DFT results

formula, space group, system, method, remark, result, experiment
CaCs2H2F2, #139, at 2 GPa, PET-MAD-S 1.6+D3(BJ) (machine-learned potential), without LO-TO splitting, ω_max(Γ) 1065 1/cm, -
FeCr3Mo2, #166, at 4 GPa, r2SCAN, -, density of electronic states g(E) within roughly 0.2 eV on either side of the Fermi level 1.330 states/eV per atom, -
CdIn2O4, P-42m, -, HSE06, -, crystallographic density Dx 5.495 g/cc; mean distance to the closest neighbouring atom 2.076 Å; unit-cell edge length a 4.868 Å; lattice constant c 5.178 Å; ⟨d⟩ from the In site to its 4 NNs 2.057 Å, "CdIn2O4 (spinel, Fd-3m): density 6.92 g/cm³ (powder)"
Mg2Zn2SeTe3, #160, -2% uniaxial strain along [11-20], r2SCAN, -, V/N 29.1 Å3/atom, -
ScTaO4 (scandium orthotantalate), #15, "-3.6% biaxial strain in the (001) plane, other dimensions held", HSE06, -, lowest zone-centre optic mode frequency (negative when imaginary) 73.95 1/cm, -
Ir2MoMg, #123, -, TM, -, density of electronic states g(E) within roughly 0.2 eV on either side of the Fermi level 0.575 states/eV per atom; average Fermi velocity 5.834 10⁵ m/s, -
ilmenite-type calcium metastannate, -, -1% biaxial strain in the (0001) plane, LDA, -, strain energy Es 2.520 meV/atom; half-trace of the in-plane stress tensor (compression negative) -3.110 GPa, -
Cs4Si2As3P, Cm, -, HSE06, -, V/N 35.7 Å3/atom, -
Hf3S2Se2Te2, #156, -, r2SCAN+rVV10, -, unit-cell edge length a 3.775 Å; lattice constant c 18.99 Å; crystallographic density Dx 7.174 g/cc; mean distance to the closest neighbouring atom 2.660 Å, -
Pb2AlYMg, #156, -, HSE03, -, density of electronic states g(E) within roughly 0.2 eV on either side of the Fermi level 0.159 states/eV per atom; polycrystalline shear modulus in the Voigt-Reuss-Hill approximation 27.42 GPa; VRH-averaged elastic modulus E 69.83 GPa; elastic stiffness constant C11 88.94 GPa; elastic stiffness constant C12 37.37 GPa; elastic stiffness constant C13 30.09 GPa, -
C38-type manganese aluminum germanide, -, +1% biaxial strain in the (110) plane, LDA, -, V/N 14.1 Å3/atom, unstrained MnAlGe (P4/nmm): volume 15.15 Å³/atom (diffraction)
AlGaCu2, #12, -, HSE06, -, isotropic aggregate VS 1.702 km/s; elastic Debye temperature θD 239.1 K, -
SnGe7C2, I-4m2, +1% biaxial strain in the (100) plane, LDA, -, strain energy Es 1.834 meV/atom; half-trace of the in-plane stress tensor (compression negative) 1.652 GPa, -
ZrIn2F6, #164, "-3.6% biaxial strain in the (0001) plane, other dimensions held", HSE06, -, calculated minimum direct band gap 4.434 eV, -
AlCuF5, #71, -, r2SCAN, -, max. atomic spin moment ms 0.817 Bohr magnetons, -
Ag2AcBS4, #23, -1.2% uniaxial strain along [100], r2SCAN, -, maximum distance from Ag to its first-shell neighbors 2.578 Å; mean ε_trans 0.441 %, -